First-principles data

formula  symmetry  case  method  remark  result  expt.
BaPbZr2O6  Amm2, #38  -  HSE06@PBE  -  calculated widest gap near the Fermi level 5.145 eV; calculated gap between filled and empty levels 5.145 eV  -
K3Au3Sb2  R-3m, #166  -  HSE06  -  calculated widest gap near the Fermi level 1.448 eV; calculated gap between filled and empty levels 1.448 eV  -
GaAl2N3  Cmc21  Mg substituting for Ga, 1 in 4  HSE06  doubtful: the run may have ended in a false, metastable or unconverged electronic or spin state  calculated widest gap near the Fermi level 4.265 eV; net spin moment of the cell 0.000 μB; largest spin moment on one atom 0.000 μB  GaAl2N3 (alloy, P63mc): band gap 4.87 eV (film, optical transmittance and reflectance)
Ge3Si3N8  C2  neutral N vacancy (site 3 of 4), 28-atom cell  HSE06@PBE  -  calculated widest gap near the Fermi level 1.579 eV; calculated gap between filled and empty levels 0.897 eV; largest spin moment on one atom 0.191 μB  -
Sr2Pb2O3S  Fmm2, #42  neutral O-site vacancy (V_O) (site 1 of 2), 32-atom supercell  vdW-DF-C09  doubtful  calculated widest gap near the Fermi level 0.295 eV  -
Al4PAs3  Pmm2, #25  neutral P-site vacancy (V_P), 32-atom supercell  PBE  -  calculated widest gap near the Fermi level 0.700 eV; calculated gap between filled and empty levels 0.000 eV  -
barium metaantimonate  P-31m, #162  neutral Sb-site vacancy (V_Sb), 27-atom supercell  HSE06@PBE  -  calculated widest gap near the Fermi level 1.891 eV; calculated gap between filled and empty levels 1.503 eV; net spin moment of the cell 5 μB; largest spin moment on one atom 0.415 μB  -
2H-WSe2  P63/mmc  Nb substituting for W, 1 in 8  PBE+D3(BJ)  -  calculated widest gap near the Fermi level 0.738 eV; calculated gap between filled and empty levels 0.000 eV  undoped WSe2 (2H, P63/mmc): band gap 1.3 eV (time-resolved ARPES)
La3CuGeSe7  P63  -  HSE06  -  calculated widest gap near the Fermi level 2.118 eV; calculated gap between filled and empty levels 2.118 eV  band gap 2.0 eV (hexagonal, approximate value)
Ga5AlP3As3  P1, #1  neutral antisite As on the P sublattice (As_P) (site 1 of 3), 36-atom supercell  PBEsol  -  calculated widest gap near the Fermi level 1.043 eV; calculated gap between filled and empty levels 1.043 eV  -
AgFeMo2O8  P2, #3  -  PBE  not the ground state  calculated widest gap near the Fermi level 0.256 eV; calculated gap between filled and empty levels 0.256 eV  -
InGaN2  P3m1  neutral In vacancy (site 1 of 2), 32-atom cell  HSE06+D3(BJ)  -  calculated widest gap near the Fermi level 0.683 eV; calculated gap between filled and empty levels 0.441 eV; net spin moment of the cell 3 μB; largest spin moment on one atom 0.507 μB  In0.5Ga0.5N (alloy, wurtzite, P63mc): band gap 1.75 eV (film, 295 K, optical absorption)
GeSi3  P3m1  -  r²SCAN  -  calculated widest gap near the Fermi level 0.583 eV; calculated gap between filled and empty levels 0.583 eV  -
Al2PAs  Cm, #8  Zn-on-Al substitution (Zn_Al) (next to 1 As and 3 P), -3.6% (11-20) biaxial strain ({110} of the parent cubic lattice), 1 out of 18 replaced  PBEsol  -  calculated widest gap near the Fermi level 0.644 eV; calculated gap between filled and empty levels 0.000 eV  -
GeSiO4  Cmmm, #65  -  GLLB-SC  -  calculated widest gap near the Fermi level 4.927 eV; calculated gap between filled and empty levels 4.927 eV  -
WMo3Se8  Pmm2, #25  neutral antisite Se on the Mo sublattice (Se_Mo) (site 1 of 3), 24-atom supercell  HSE06  -  calculated widest gap near the Fermi level 0.332 eV; calculated gap between filled and empty levels 0.000 eV  -